First-principles data

Task: estimate the PBEsol result for the (11-20) surface plane of hexagonal CoCu [No. 187] (film thickness 7.4 Å).
Answer: net moment 0.84 μB/atom

Q: What does HSEsol give for NiPO3 [C2/m] (remark: not the ground state)?
A: The net moment is 0.40 μB/atom.

Task: estimate the PW91 result for the (111) surface plane of cubic Co [No. 225] (film thickness 10.2 Å).
Answer: net moment 1.65 μB/atom

Task: estimate the LDA result for the (100) surface of BaMnGe [P4/nmm] (7.9 Å film) (remark: doubtful: this method may have relaxed the cell to another structure than the given one).
Answer: net moment 0.56 μB/atom

Task: estimate the LDA result for the (110) surface plane of cubic FeAl [No. 221] (film thickness 10.2 Å).
Answer: net moment 0.60 μB/atom

Task: estimate the PBE result for the (11-20) surface plane of hexagonal CaEu [No. 187] (film thickness 11.7 Å).
Answer: net moment 3.77 μB/atom

Task: estimate the LDA result for the (001) surface plane of orthorhombic SrNiO2 [No. 63] (film thickness 7.4 Å).
Answer: net moment 0.25 μB/atom

Task: estimate the optB88-vdW result for orthorhombic Fe4Co2NiPd [No. 51].
Answer: net moment 1.79 μB/atom

Task: estimate the PBEsol result for the (110) surface plane of cubic RuCoAl2 [No. 225] (film thickness 4.1 Å).
Answer: net moment 0.32 μB/atom

Task: estimate the LDA result for Sr2ZrMnO6 [P4/mmm].
Answer: net moment 0.30 μB/atom

Q: What does LDA give for L12 PtNi3 [Pm-3m]?
A: The net moment is 0.55 μB/atom.
Experimentally, it has a saturation moment per atom of 0.415 μB (Cu3Au type, 0 K, ordered state).

Task: estimate the PBE result for monoclinic Cr5Te8.
Answer: net moment 1.10 μB/atom
In experiments on CrTe1.6 (alloy, C2/m), the saturation moment per atom is 0.9231 μB (saturation magnetization).